Calculations on Ag2S2SnTe2Zn (No. 40) with MACE-MPA-0 (machine-learned potential) yield a cell volume per atom of 28.3 Å3/atom. Calculations on Ag2Au5V (No. 139) with LDA (remark: doubtful) yield a magnetocrystalline anisotropy energy (MAE, easy axis positive) of 0.243 meV atom⁻¹ and an E_MCA/V (easy axis positive) of 2.424 MJ/m³. Calculations on F2MnO2Zn (No. 65) with MS-PBEl (remark: doubtful: it includes the strain energy of another functional's geometry) yield a formation energy of -1.69 eV atom⁻¹. With BEEF-vdW, we obtain for NbPd6Ta (No. 187) (+2% biaxial (11-20) strain at constant perpendicular cell length) a DOS near EF (about ±0.2 eV) of 0.536 states/eV per atom. With HSEsol, we obtain for NiPtZn7 (No. 42) (in the unit cell of PtZn7Ag) a DOS near EF (about ±0.2 eV) of 0.263 states/eV per atom. Calculations on MoNbSe4 (No. 6) with GFN1-xTB (tight binding) (remark: without LO-TO splitting) yield a highest phonon wavenumber at q = 0 (without LO–TO splitting) of 283 1/cm. With DD-RSH-CAM, we obtain for GeMgO3 (No. 11) (at a pressure of 1 GPa) a computed minimum direct band gap of 7.573 eV. Experimentally, GeMgO3 (Pbca) at ambient pressure has an optical gap of 5.68 eV (polycrystal, 295 K, diffuse reflectance). With HSE06, we obtain for C10H14O4Pt (No. 2) (at a pressure of 6 GPa) a CBM effective mass of 1.87 m_0. Calculations on RuTi4Zn (No. 123) with MACE-MPA-0 (machine-learned potential) (remark: without LO-TO splitting) yield a highest phonon wavenumber at q = 0 (without LO–TO splitting) of 285 1/cm. Calculations on CsNpCuS3 (Cmcm) (+1% uniaxial strain along [010]) with CHGNet 0.3.0 (machine-learned potential) yield an elastic strain energy of 0.144 meV atom⁻¹ and a uniaxial stress (+ tensile, − compressive) of 0.181 GPa. Calculations on I6LaNaTl2 (No. 146) with PBEsol yield a C13 of 11.41 GPa, a C33 of 14.38 GPa, a C44 of 4.59 GPa, a Poisson's ratio (Hill) of 0.390, a polycrystalline longitudinal sound velocity of 1.900 km s⁻¹ and a polycrystalline transverse sound velocity of 0.807 km s⁻¹. Calculations on GaInLa6 (No. 187) with PBEsol yield a formation energy of -0.30 eV atom⁻¹. Calculations on CdI4Ti2 (No. 12) ((001) in-plane biaxial strain of +0.8%) with HSE06 yield a computed band gap Eg of 0.30 eV. With PBEsol, we obtain for GeLa2O7Ti (No. 36) a cell volume per atom of 12.2 Å3/atom. With PBEsol+DMFT, we obtain for ZnNi3S4 (P-43m) a largest persistent d-electron local moment in the paramagnet of 0.184 μB, a largest unscreened (instantaneous) d-shell local moment of 1.095 μB and a ratio of the quasiparticle effective mass to the band mass of 1.432. With optB88-vdW, we obtain for Cu12W (No. 204) a DOS near EF (about ±0.4 eV) of 0.516 states/eV per atom.